DFT results

| Crystal | Space group | Case | Method | Remark | Result | lab value |
|---|---|---|---|---|---|---|
| rhombohedral Sc₃Zr₅N₈ | R3̄m | - | r2SCAN meta-GGA | - | mean atomic volume 11.8 Å³/atom | - |
| rhombohedral KThPt₄ | R3̄m | - | r2SCAN meta-GGA | with most of the surface rearranged | elongation of the Wulff shape 1; Wulff shape flatness 1.4; area fraction of the dominant facet family in the Wulff shape 31 %; surface energy weighted by Wulff facet area fractions 0.94 J/m²; formation energy of a 5 nm nanoparticle -0.629 eV per atom; degree of sphericity of the equilibrium crystal habit 0.92 | - |
| triclinic Cs₈Fe₈SnGe₁₅O₄₈ | P1 | - | r2SCAN+U | - | formation energy -1.90 eV per atom | - |
| tetragonal Sc₃HfSiO₄(AsO₄)₃ | P4̄m2 | - | r2SCAN meta-GGA | - | mean atomic volume 11.3 Å³/atom | - |
| monoclinic PbCu₁₂Be₅Ge₆Se₂₄ | C2 | - | r2SCAN meta-GGA | - | mean atomic volume 21.0 Å³/atom | - |
| orthorhombic perovskite SrPbO₃ | - | - | r2SCAN meta-GGA | - | formation energy -1.93 eV per atom | formation enthalpy -949.4 kJ/mol (powder, 298.15 K, isoperibol solution calorimetry in 6M HCl) |
| monoclinic Zr₅TiMo₁₂O₄₇Se | Cm | - | r2SCAN+rVV10 | - | magnetic moment 0.00 μB/atom | - |
| monoclinic La₂Gd₄O₉ | C2/m | - | r2SCAN meta-GGA | - | formation energy -3.69 eV per atom | - |
| half-Heusler TaCoSn | F-43m | - | r2SCAN meta-GGA | - | modulus of elasticity in shear 96 GPa; E 243 GPa | - |
| Sc4Se3SCl4 | Cmm2 | - | r2SCAN+D4 | - | computed smallest direct band-gap energy Eg,dir 1.89 eV | - |
| Ta2Ga2C | P63/mmc | - | r2SCAN meta-GGA | - | magnetic moment 0.00 μB/atom | - |
| tetragonal Ti₇N₉ | P4/mmm | - | r2SCAN meta-GGA | - | calculated density 4.78 g/cc; energy relative to competing phases 90 meV per atom; cohesive energy 6.39 eV per atom; DOS at the Fermi level 0.42 per eV per atom | - |
| LuZr3N4 | Pm-3m | - | DFT-LDA | - | mean atomic volume 11.8 Å³/atom | - |
| tetragonal Y₁₃N₁₅ | P4/nmm | - | r2SCAN meta-GGA | - | mean atomic volume 15.2 Å³/atom | - |
| Sr3Sn2Se2S3 | R-3m | - | r2SCAN meta-GGA | - | magnetic moment 0.00 μB/atom | - |
| cubic PrIrTe | F4̄3m | - | r2SCAN+rVV10 | - | calculated density 10.24 g/cc; energy relative to competing phases 307 meV per atom | - |
| TcO3F | P21/c | - | r2SCAN+rVV10 | - | mean atomic volume 13.0 Å³/atom | volume 13.40 Å³/atom (158 K, diffraction) |
| Ba9Bi2Te6 | Cmcm | neutral Te vacancy | r2SCAN+rVV10 | - | vacancy-induced Δμ_tot 0.97 μB | - |
| tetragonal MoPt₅Si | P4/mmm | - | r2SCAN meta-GGA | - | bulk modulus K 244 GPa | - |
| tetragonal Cs₈PdI₆ | P4/mmm | V_I⁰ center | r2SCAN+rVV10 | - | vacancy-induced Δμ_tot 0.00 μB | - |
| rhombohedral TlNdS₂ | R3̄m | P_S center | the study of a defect (r2SCAN+rVV10, against HSE06's band edges) | - | defect formation energy at mid-gap under the most favorable growth conditions 0.74 eV | - |
| moissanite-6H (SiC) | - | (112̄0) slab | r2SCAN+rVV10 | - | ionisation energy 5.63 eV | SiC (cubic, F-43m): ionisation energy 7 eV (photoemission threshold) |
| orthorhombic CsVO₂Cl₂ | Pnma | - | r2SCAN+rVV10 | - | computed band-gap energy 3.42 eV | - |
| CsZr3CoP2S2 | R-3m | - | r2SCAN meta-GGA | - | bulk modulus K 96 GPa | - |
| As4S4 | C2/c | - | r2SCAN+rVV10 | - | mean atomic volume 25.1 Å³/atom | volume 25.38 Å³/atom (diffraction) |
| LiBiO3 | R-3 | - | HSE06 hybrid DFT | - | computed smallest direct band-gap energy Eg,dir 2.86 eV; computed band gap including spin-orbit coupling 2.69 eV | LiBiO3 (Pccn): band gap 1.63 eV, optical gap 1.7 eV (diffuse reflectance) |
| rhombohedral Mn₁₃V₂O₃₀ | R3̄ | - | r2SCAN+U+rVV10 | - | bulk modulus K 59 GPa | - |
| Mg2SnI6 | P-31m | - | HSE06 hybrid DFT | - | computed smallest direct band-gap energy Eg,dir 3.22 eV | - |
| Cs3TiS3 | C2/m | - | the study of doping limits (r2SCAN, against HSE06's band edges) | - | n-type doping limit below the CBM 0.08 eV; EF − EV at the p-type doping limit -1.12 eV | - |
| orthorhombic Zn₂₉In₂O₃₂ | Amm2 | - | r2SCAN meta-GGA | - | formation energy -1.57 eV per atom | - |
| monoclinic Ca₄NiGe₃ | C2/m | - | r2SCAN meta-GGA | - | calculated density 3.71 g/cc; energy relative to competing phases 88 meV per atom; cohesive energy 3.67 eV per atom; DOS at the Fermi level 0.50 per eV per atom | - |
| tetragonal Ni₂ThO₄ | P4/nmm | (102) slab | r2SCAN+U | - | γ_surf 1.07 J/m² | - |